{"compound": "monoclinic La2TeI4", "space_group": "#12", "method": "DD-r2SCANH with spin-orbit coupling", "computed band-gap energy [eV]": 2.00}
{"compound": "Os3Al2Ge3", "space_group": "P-4n2", "method": "HSE06", "computed band-gap energy [eV]": 1.55}
{"compound": "Li2CO3", "space_group": "C2221", "system": "start: r²SCAN", "method": "GW (G0W0 from r2SCAN)", "computed band-gap energy [eV]": 9.41, "experiment": "Li2CO3 (C2/c): optical gap = 7.5 eV (roughly, between 7.1 and 7.6 eV by the onset's assumed shape, at 295 K, by reflection electron energy loss spectroscopy)"}
{"compound": "tetragonal CrF2 (chromium(II) fluoride)", "space_group": "#88", "method": "r2SCAN+U+rVV10", "computed band-gap energy [eV]": 2.74}
{"compound": "monoclinic KY(SO4)2 (potassium yttrium sulfate)", "space_group": "#12", "method": "HSE06", "computed band-gap energy [eV]": 7.33}
{"compound": "tetragonal RbNaPdH2", "space_group": "#129", "method": "evGW0", "computed band-gap energy [eV]": 1.29}
{"compound": "trigonal Sn5Sb2Te8", "space_group": "#164", "method": "HSE06", "computed band-gap energy [eV]": 0.00}
{"compound": "orthorhombic Bi2O2S (bismuth oxysulfide)", "space_group": "#38", "method": "r2SCAN+D4", "computed band-gap energy [eV]": 1.55}